First-principles data

## cubic CsTlF$_{3}$ (Fm$\bar{3}$m), (110) biaxial strain, ε = +1.6%
PBE results
crystallographic density D$_{x}$: 5.594 g cm⁻³
average nearest-neighbor distance: 2.489 Å
minimum first-shell distance around F: 2.202 Å
d$_{max}$ from F to its first coordination shell: 2.218 Å
out-of-plane strain normal to (110): -1.686 %

## TaC (F-43m)
PBEsol results
crystallographic density D$_{x}$: 11.66 g cm⁻³
average nearest-neighbor distance: 2.074 Å
a-axis lattice constant: 4.791 Å
average distance from the Ta site to its 4 nearest neighbors: 2.074 Å
measured: TaC (rock salt, Fm-3m): density = 14800 kg/m³

## trigonal TaSiC$_{2}$ (P3m1)
PBE results
crystallographic density D$_{x}$: 7.764 g cm⁻³
average nearest-neighbor distance: 1.973 Å
a-axis lattice constant: 3.241 Å
lattice parameter c: 10.96 Å
average distance from the Ta site to its 4 nearest neighbors: 2.077 Å

## Ti2MnFe (P4/mmm)
PBEsol results
crystallographic density D$_{x}$: 6.825 g cm⁻³
average nearest-neighbor distance: 2.536 Å
a-axis lattice constant: 2.927 Å
lattice parameter c: 5.866 Å
average distance from the Fe site to its 8 nearest neighbors: 2.537 Å

## trigonal YAl$_{2}$Si$_{2}$ (P$\bar{3}$m1)
PBEsol results
crystallographic density D$_{x}$: 3.368 g cm⁻³
average nearest-neighbor distance: 2.581 Å
a-axis lattice constant: 4.177 Å
lattice parameter c: 6.495 Å
average distance from the Y site to its 6 nearest neighbors: 2.934 Å
measured: a = 4.195, c = 6.581 Å (diffraction)

## tetragonal SrCaZrTiO$_{6}$ (P$\bar{4}$2c)
LDA results
crystallographic density D$_{x}$: 5.017 g cm⁻³
average nearest-neighbor distance: 2.064 Å
a-axis lattice constant: 5.464 Å
lattice parameter c: 8.046 Å

## tetragonal RuCoAs (P4/nmm)
LDA results
crystallographic density D$_{x}$: 10.38 g cm⁻³
average nearest-neighbor distance: 2.323 Å
a-axis lattice constant: 3.579 Å
lattice parameter c: 5.865 Å
average distance from the Ru site to its 9 nearest neighbors: 2.628 Å

## cubic TaP (Fm$\bar{3}$m)
r²SCAN results
crystallographic density D$_{x}$: 10.96 g cm⁻³
average nearest-neighbor distance: 2.523 Å
a-axis lattice constant: 5.046 Å
shortest Ta nearest-neighbor distance: 2.523 Å
measured: TaP (I41md): density = 11.1 g/cm³ (given as specific gravity)

## GeZnTe2 (I4/mcm)
PBEsol results
crystallographic density D$_{x}$: 6.578 g cm⁻³
average nearest-neighbor distance: 2.843 Å
a-axis lattice constant: 7.667 Å
lattice parameter c: 6.754 Å
average distance from the Ge site to its 4 nearest neighbors: 2.708 Å

## hexagonal Ti$_{3}$Ni$_{3}$GeSi$_{2}$ (P$\bar{6}$)
PBE results
crystallographic density D$_{x}$: 6.138 g cm⁻³
average nearest-neighbor distance: 2.436 Å
a-axis lattice constant: 6.171 Å
lattice parameter c: 3.679 Å
average distance from the Ni site to its 12 nearest neighbors: 2.661 Å

## rhombohedral PtNiO$_{2}$ (R$\bar{3}$m)
PBEsol results
remark: not the ground state
crystallographic density D$_{x}$: 11.35 g cm⁻³
average nearest-neighbor distance: 1.940 Å
a-axis lattice constant: 2.846 Å
lattice parameter c: 17.89 Å
average distance from the Ni site to its 6 nearest neighbors: 1.929 Å

## orthorhombic TaW$_{2}$MoS$_{8}$ (Pmm2)
r2SCAN+rVV10 results
crystallographic density D$_{x}$: 6.778 g cm⁻³
average nearest-neighbor distance: 2.417 Å
a-axis lattice constant: 3.218 Å
b: 12.30 Å
lattice parameter c: 5.575 Å
average distance from the S site to its 3 nearest neighbors: 2.421 Å

## ZrTa7Si8 (Amm2)
PBEsol results
crystallographic density D$_{x}$: 10.34 g cm⁻³
average nearest-neighbor distance: 2.648 Å
a-axis lattice constant: 3.235 Å
b: 16.09 Å
lattice parameter c: 9.763 Å
mean radius of the first coordination shell around the tantalum site: 2.837 Å

## rutile-type WO$_{2}$
PBE results
crystallographic density D$_{x}$: 10.57 g cm⁻³
average nearest-neighbor distance: 1.984 Å
a-axis lattice constant: 5.004 Å
lattice parameter c: 2.708 Å
average distance from the W site to its 6 nearest neighbors: 2.036 Å
measured: WO2 (monoclinic, P21/c): density = 10.8 g/cm³ (298 K)

## trigonal Li$_{2}$Ga$_{2}$SSe$_{3}$ (P3m1)
PBE+D3(BJ) results
crystallographic density D$_{x}$: 4.402 g cm⁻³
average nearest-neighbor distance: 2.490 Å
a-axis lattice constant: 3.640 Å
lattice parameter c: 13.88 Å
average distance from the Li site to its 4 nearest neighbors: 2.465 Å

## trigonal Mg$_{3}$Bi$_{2}$
r²SCAN results
crystallographic density D$_{x}$: 5.867 g cm⁻³
average nearest-neighbor distance: 2.952 Å
a-axis lattice constant: 4.657 Å
lattice parameter c: 7.397 Å
average distance from the Bi site to its 7 nearest neighbors: 3.025 Å
measured: density = 5.945 g/cm³ (298 K), a = 4.675, c = 7.416 Å (α (low-temperature), La2O3 type)